First-principles data

Compound; Symmetry; Case; Theory; Result; lab value
Y2InGaO6; P-6m2; +2% biaxial strain in the (0001) plane; PBEsol; electron effective mass 0.37 m_e; -
1T-VTe2; P-3m1; -; SevenNet-0 (machine-learned potential); formation energy -0.3 eV/atom; -
FePtNi2; R-3m; -; EAM (force field); "shear modulus (Hill average) 51.85 GPa; Young's modulus (Hill average) 140.6 GPa; elastic constant C11 257.0 GPa; elastic constant C12 132.9 GPa; elastic constant C13 102.7 GPa; elastic constant C33 268.9 GPa"; -
K2BaSi4; Ima2; +1.6% uniaxial strain along [010]; PBE; "lattice constant a 9.964 Å; lattice constant b 19.51 Å; lattice constant c 8.938 Å; density 2.507 g/cm³; mean distance to the nearest neighbour 2.809 Å; shortest distance from Si to its first shell of neighbours 2.404 Å"; -
Li4Mn2O5; Fddd; -; PBE+U; formation energy -2.1 eV/atom; -
Mg3Bi2S2Cl8; C2/m; -; PBE+D3; electron effective mass 0.95 m_e; -
BaAl2HfO6; Imm2; -; PBE; hole mass (harmonic mean over directions) 1.181 m_e; -
V6AsN2; P312; -; PW91; volume 13 Å³/atom; -
GeHf2N4; Pm; -; PBE; electron effective mass 0.42 m_e; -
Sn2STe; Cm; under uniaxial strain of -2% in the [100] direction; HSE06; theoretical band gap 0.0 eV; -
MgTe; F-43m; -; LDA; "mean electronic relative permittivity 5.618; long-wavelength refractive index (mean over directions) 2.370; birefringence (extraordinary less ordinary index) 0.000"; -
Mn3PtN; P-4m2; -1.2% (001) biaxial strain; PBEsol; volume 11 Å³/atom; unstrained Mn3PtN (Pm-3m): volume 12.53 Å³/atom (diffraction)
NbMoSe3S; P3m1; +1.5% (0001) biaxial strain; GFN1-xTB (tight binding); "density of states at the Fermi level 1.165 states/eV per atom; energy relative to the unstrained cell 3.773 meV/atom; mean in-plane stress, positive in tension 2.045 GPa"; -
bcc Ru; -; -; LDA; volume 13 Å³/atom; Ru (P63/mmc): volume 13.55 Å³/atom (diffraction)
TbSm2Ni12Zn3; P6/mmm; -; PBE; volume 14 Å³/atom; -
Cs2AgAuI3Cl3; Amm2; Amm2-type order, 33% pairs of dissimilar atoms; PBE; theoretical band gap 0.0 eV; -
BaTiS3; P63/mmc; -; PBEsol; formation energy -1.7 eV/atom; -
Li3Sb; Fm-3m; under biaxial strain of +2.4% in the (111) plane, other dimensions fixed; B3LYP; theoretical band gap 1.6 eV; unstrained Li3Sb (β, Fm-3m): band gap 1.25 eV
Cd3Hg2Se5; I-4m2; -; MS2; volume 29 Å³/atom; -
zinc-blende TaN; -; -; PBE; "density of states within about 0.2 eV of the Fermi level 0.627 states/eV per atom; mean Fermi velocity 4.031 10⁵ m/s"; -
Na2SnCPO7; P2_1/m; using the Na2SnCAsO7 cell parameters; PBEsol; "mean distance to the nearest neighbour 1.653 Å; mean distance from the P site to its 4 nearest neighbours 1.562 Å"; -
LaVMo2; P2/m; -; PET-OMat-S (machine-learned potential); volume 20 Å³/atom; -
Mg2ScAsO2; I4/mmm; external pressure of 4 GPa; PBEsol; density of states within about 0.2 eV of the Fermi level 0.019 states/eV per atom; -
RuVO4; Cmmm; -1.5% biaxial strain in the (001) plane; PBEsol; "longest distance from V to its first shell of neighbours 1.888 Å; strain normal to the (001) plane 1.715 %"; -